First-principles data

SnZrBr6 (No. 148)
functional: r2SCAN meta-GGA
lowest optical phonon at the zone centre (negative if imaginary): 25.72 cm⁻¹

VSnTaS6 (P3m1)
functional: r2SCAN+rVV10
lowest optical phonon at the zone centre (negative if imaginary): -118.7 cm⁻¹

BaLaAu2As2 (No. 164)
functional: DFT-LDA
formation energy: -0.98 eV/atom

ordered In0.25Ga0.75N (No. 160), shear strain of +0.75% between the [1-100] and [11-20] directions
functional: GW (G0W0@r2SCAN)
calculated smallest direct gap: 1.630 eV
expt.: In0.25Ga0.75N (alloy, wurtzite, P63mc): band gap 2.71 eV (film, spectroscopic ellipsometry)

MnScAlS2Se2 (No. 1)
functional: HSE06 hybrid DFT
density: 3.154 g/cm³
mean distance to the nearest neighbour: 2.350 Å
lattice constant a: 5.903 Å
lattice constant b: 5.941 Å
lattice constant c: 6.654 Å
mean distance from Sc to its 4 nearest neighbours: 2.517 Å

cesium iodide (CsI) (No. 194)
functional: PET-OMAD-S (machine-learned potential)
energy relative to the CsCl type structure: 38.65 meV/atom

Mg2V2Zr (No. 139)
functional: DFT (PBEsol)
remark: not the ground state; doubtful; without LO-TO splitting
highest zone-center phonon: 256 cm-1

PtInF6 (C2/m)
functional: optB88-vdW
volume: 14.3 Å³/atom